Computed values

We ran GW (G₀W₀@HSE06) on TiSrSi2O7 (space group Cmcm, no. 63) (uniaxial [001] strain of +0.75%) and found that its computed band gap is 7.37 eV.
We ran DFT (PBEsol) on Ir7Zn (space group Fm-3m) (remark: doubtful) and found that its D(E) averaged from about 0.2 eV below to about 0.2 eV above E_F is 0.747 states/eV per atom.
We ran DFT (PBEsol) on Ga5InSb6 (space group P-4m2, no. 115) and found that its G_Hill is 27.61 GPa, its E_Hill is 69.83 GPa, its elastic constant C11 is 89.98 GPa, its elastic constant C12 is 21.95 GPa, its elastic constant C13 is 36.31 GPa and its elastic constant C33 is 75.86 GPa.
When B1 zinc(II) oxide (uniaxial [111] strain of -1%) is calculated with DFT (PBEsol), the volume is 9.7 A^3/atom. Measurements on unstrained ZnO (P63mc) find a volume of 11.80 Å³/atom (diffraction).
We ran HSE06 hybrid DFT on HfTe2 (hafnium ditelluride) (space group P63mc, no. 186) ((0001) in-plane biaxial strain of +2%) and found that its computed E_g (direct) is 1.184 eV.
When 3R-niobium disulphide (+4.5% [11-20]/[0001] shear strain) is calculated with optB88-vdW, the lowest zone-centre optic mode frequency (negative when imaginary) is 206.2 cm-1.
When W3ZrS7Se (space group P3m1, no. 156) is calculated with r2SCAN+rVV10, the volume is 19.3 A^3/atom.
We ran DFT-LDA on Li4Pt2Ba (space group I4/mmm, no. 139) (cell parameters taken from BaPt2Au4) and found that its D(E) averaged from about 0.2 eV below to about 0.2 eV above E_F is 0.612 states/eV per atom.
When Hg3MgTeSe3 (space group Cm, no. 8) is calculated with DFT (PBEsol), the formation energy is -0.41 eV per atom.
When rock-salt tin(II) telluride (space group Fm-3m, no. 225) is calculated with HSE06 hybrid DFT, the volume is 32.6 A^3/atom. In the lab, it shows a volume of 31.45 Å³/atom (diffraction).
We ran OFR2 on Ga2InN2As (space group P3m1, no. 156) (under an applied pressure of 15 GPa) and found that its D(E) averaged from about 0.2 eV below to about 0.2 eV above E_F is 0.076 states/eV per atom.
When PtIrSr2Ge6 (space group Amm2, no. 38) is calculated with optB86b-vdW, the computed band gap is 0.00 eV.
We ran SevenNet-l3i5 (machine-learned potential) on Rb2O (rubidium monoxide) (space group R-3m, no. 166) and found that its volume is 33.5 A^3/atom. In the lab, Rb2O (Fm-3m) shows a volume of 25.52 Å³/atom (diffraction).
When Zn2Ni2NbTi (space group P-3m1, no. 164) (under an applied pressure of 20 GPa) is calculated with HSE06 hybrid DFT, the lowest zone-centre optic mode frequency (negative when imaginary) is 104.5 cm-1.
When Mo8W (space group I4/mmm, no. 139) ((100) in-plane biaxial strain of +2.4%) is calculated with r2SCAN meta-GGA, the D(E) averaged from about 0.2 eV below to about 0.2 eV above E_F is 0.562 states/eV per atom, the total energy per atom referenced to zero strain is 30.28 meV atom⁻¹ and the avg. in-plane stress (+ = tension) is 12.43 GPa.
We ran DFT-LDA on AlIrHf (space group F-43m, no. 216) and found that its formation energy is -0.67 eV per atom.
We ran r2SCAN meta-GGA on AlGa2LaSb4 (space group C2/m, no. 12) and found that its lowest zone-centre optic mode frequency (negative when imaginary) is -89.74 cm-1.
When InMg2 (space group Immm, no. 71) is calculated with PET-OMat-S (machine-learned potential), the lowest zone-centre optic mode frequency (negative when imaginary) is 93.74 cm-1.
We ran DFT (PBEsol) on CdAgCuSiS2Te2 (space group C2, no. 5) and found that its volume is 24.1 A^3/atom.
We ran SevenNet-0 (machine-learned potential) on SnKO3 (space group P4mm, no. 99) and found that its elastic constant C11 is 84.11 GPa, its elastic constant C12 is 44.71 GPa, its elastic constant C13 is 35.00 GPa, its elastic constant C33 is 52.91 GPa and its elastic constant C44 is 13.97 GPa.
We ran HSE06 hybrid DFT on HfZr3CN3 (space group I4mm, no. 107) and found that its formation energy is -1.68 eV per atom.
When Al3Mn4Si (space group P4/mmm, no. 123) ((001) in-plane biaxial strain of +0.75%) is calculated with DFT (PBEsol), the D(E) averaged from about 0.2 eV below to about 0.2 eV above E_F is 0.834 states/eV per atom, the spin polarization near the Fermi level is -70.98 %, the maximum atom-resolved spin moment is 1.956 μB, the total energy per atom referenced to zero strain is 0.495 meV atom⁻¹ and the avg. in-plane stress (+ = tension) is 0.879 GPa.
We ran HSE06 hybrid DFT on hafnium lead carbide MAX phase ((0001) in-plane biaxial strain of -1.5%) and found that its computed band gap is 0.00 eV.
We ran TM on Pt2RhTa3 (space group P4/mmm, no. 123) and found that its volume is 15.8 A^3/atom.
We ran DFT-LDA on ordered In0.75Al0.25P (space group I-42m, no. 121) ((100) in-plane biaxial strain of -1.6%) and found that its computed band gap is 1.02 eV. Experimentally, In0.75Al0.25P (alloy, P63mc) has a band gap of 2.05 eV (nanostructure, 300 K, cathodoluminescence).
When Sn2AgCo (space group P-3m1, no. 164) is calculated with PET-OMat-S (machine-learned potential), the G_Hill is 26.45 GPa, the E_Hill is 71.20 GPa, the elastic constant C11 is 111.8 GPa, the elastic constant C12 is 67.81 GPa, the elastic constant C13 is 52.37 GPa and the elastic constant C33 is 124.0 GPa.
When MoTi3 (space group Immm, no. 71) is calculated with DFT-LDA, the D(E) averaged from about 0.2 eV below to about 0.2 eV above E_F is 1.351 states/eV per atom and the avg. Fermi velocity v_F is 2.842 10⁵ m/s.
We ran DFT (PBEsol) on SnInLaCa (space group F-43m, no. 216) and found that its volume is 28.5 A^3/atom.
When Al6InP6As (space group R3m, no. 160) (cell parameters taken from GaAl6P6As) is calculated with DFT (PBEsol), the computed E_g (direct) is 2.033 eV.
We ran rigid-ion Morse (force field) on cassiterite (stannic oxide) (uniaxially strained by +1.6% along [110], zero transverse strain) and found that its total energy per atom referenced to zero strain is 3.949 meV atom⁻¹ and its applied uniaxial stress (σ > 0 for tension) is 6.428 GPa.
When AgCu3Cl4 (space group I-42m, no. 121) is calculated with MACE-MPA-0 (machine-learned potential), the elastic constant C44 is 7.73 GPa and the Poisson's ratio from the Hill-averaged bulk and shear moduli is 0.414.
When ZnCdGeSiAs4 (space group I-4) is calculated with DFT (PBEsol), the bulk modulus is 66 GPa.